Hf$_3$TiB$_4$ in No. 25 by HSE06 → elastic Debye temperature 594.5 K
Rb$_2$SeCl$_4$IBr in No. 107 by PET-MAD-S 1.6 (machine-learned potential) → elastic Debye temperature 147.2 K
CoAuS$_2$ in No. 166 by r²SCAN → elastic Debye temperature 322.6 K
ThCa$_2$Te$_4$ in No. 65 by PBEsol → elastic Debye temperature 178.0 K
CuNiMo in No. 107 by HSE06 → elastic Debye temperature 439.8 K
Sn$_2$Pd in No. 225 by PBEsol → elastic Debye temperature 194.7 K [experiment: Sn2Pd (tetragonal, I41/acd): Debye temperature = 172.2 K (calorimetric, low-temperature heat capacity)]
RbLa2TlSe4 in P-6m2 by PBEsol → elastic Debye temperature 189.7 K
calcium metatantalate in No. 162 by r²SCAN → elastic Debye temperature 399.0 K
InBN$_2$ in No. 115 by PBEsol → elastic Debye temperature 648.8 K
Sr2ZnPBi in P21/m by PBEsol → elastic Debye temperature 203.2 K
InAu$_2$Pd in No. 119 by PET-OMAD-S (machine-learned potential) → elastic Debye temperature 179.0 K
In$_4$S$_4$TeSe in No. 44 by PBEsol → elastic Debye temperature 166.4 K
ZrScP$_2$ in No. 166 by PBEsol → elastic Debye temperature 515.5 K
IrRbS$_2$ in No. 166 by PBEsol → elastic Debye temperature 305.2 K
Sc$_2$SbAs in No. 166 by PBEsol → elastic Debye temperature 339.2 K
GaIn$_2$Zn$_3$Pd$_3$Rh$_3$ in No. 35 by PET-OMat-S (machine-learned potential) → elastic Debye temperature 279.6 K
Mo$_5$Sc in No. 65 by PBEsol → elastic Debye temperature 431.8 K
potassium titanium hydride K₂TiH₆ in P6̄2m by HSE06 → elastic Debye temperature 522.2 K
TlHSnF$_6$ in No. 1 by PBEsol → elastic Debye temperature 118.6 K
InAlCu$_4$Sc$_6$ in No. 139 by HSE06 → elastic Debye temperature 389.3 K
IrPtGe$_2$ in No. 26 by PBEsol → elastic Debye temperature 319.3 K
Mo4Pt3Rh in Cmm2 by PBEsol → elastic Debye temperature 451.1 K
GaNi$_2$Hf$_2$Sb in No. 122 by PBEsol → elastic Debye temperature 359.4 K
SnNa$_2$Br$_4$ in No. 65 by PBEsol → elastic Debye temperature 150.1 K
Al$_2$Sc$_2$YN$_5$ in No. 8 by PET-OMAD-S+D3(BJ) (machine-learned potential) → elastic Debye temperature 815.5 K
Al$_2$Au$_2$SeS$_3$ in No. 8 by PBEsol → elastic Debye temperature 169.7 K
MgCdZn2O4 in R3m by PBEsol → elastic Debye temperature 344.2 K
CaAsH in P21/m by PBEsol0+SOC → elastic Debye temperature 352.6 K
trigonal barium silicide, at 0.5 GPa by r²SCAN → elastic Debye temperature 353.0 K [experiment: BaSi2 (Pnma) at ambient pressure: Debye temperature = 260 K]
Al$_3$ScInN$_5$ in No. 160 by PBEsol → elastic Debye temperature 569.5 K
Cs2Mg2PBi in P4mm by PBEsol → elastic Debye temperature 179.3 K
VGaRu2 in P4/mmm by PBEsol → elastic Debye temperature 459.7 K